Crystal; Space group; System; measured; Functional; Remark; Result
HfRhGe; P-62m; at 4 GPa; -; r2SCAN; -; ΔV/V -1.953 %
L12 NiPt3; Pm-3m; -; -; AM05; doubtful: it includes the strain energy of another functional's geometry; ΔHf -0.03 eV per atom
ScAlIn2O6; R3; -3% uniaxial strain along [0001]; -; PBEsol0; -; computed direct band gap 4.858 eV
HgCdSe2; P6_3mc; -; -; PBEsol; -; "arithmetic mean of the Voigt and Reuss shear moduli 14.31 GPa; E_VRH 39.29 GPa; elastic modulus C11 72.35 GPa; elastic modulus C12 45.41 GPa; elastic modulus C13 36.89 GPa; elastic modulus C33 81.80 GPa"
SnMoS4; P-6m2; (0001) plane strained biaxially by +1.5%, remaining dimensions unchanged; -; PET-MAD-S 1.6+D3(BJ) (machine-learned potential); without LO-TO splitting; top zone-centre optical mode 403 cm^-1
Sc2GeSiO7; Cm; -; -; LDA; doubtful: it includes the strain energy of another functional's geometry; ΔHf -3.15 eV per atom
wurtzite zinc selenide; P6_3mc; -; ZnSe (stilleite, F-43m): formation enthalpy -163 kJ/mol; SevenNet-0 (machine-learned potential); -; ΔHf -0.72 eV per atom
SrCaTi2O6; P4mm; fixed SrPbTi2O6 cell; -; r2SCAN; doubtful; me* 0.66 m_0
Co2IrNiAs2; P-62m; (0001) plane strained biaxially by +2%, remaining dimensions unchanged; -; PBE; -; magnetization M 0.18 μ_B/atom
rutile magnesium fluoride; -; -; band gap 12.0 eV; GW (G₀W₀@PBE); -; computed VBM–CBM gap 11.40 eV
In2GaAlO6; Cm; -; -; PBE; -; "distance from oxygen to the closest atom in its first coordination shell 1.804 Å; d_max from O to its first coordination shell 2.207 Å"
ZrAs (zirconium monoarsenide); Fm-3m; -; -; LDA; -; "DOS within ~0.2 eV of EF 0.481 states/eV per atom; average vF 7.495 10⁵ m/s; arithmetic mean of the Voigt and Reuss shear moduli 71.51 GPa; E_VRH 182.6 GPa; elastic modulus C11 347.0 GPa; elastic modulus C12 30.91 GPa"
W3Mo2; C2/m; -; -; vdW-DF-cx; -; computed VBM–CBM gap 0.00 eV
Cu2ClBr; P3m1; -; -; PET-OMat-S (machine-learned potential); -; cell volume per atom 21.4 A^3/atom
Rb2TeI6 (rubidium hexaiodotellurate); Fm-3m; -; -; PBEsol; -; computed direct band gap 1.590 eV
oldhamite (calcium sulfide); -; -; volume 23.03 Å³/atom (diffraction); PBE; -; cell volume per atom 23.4 A^3/atom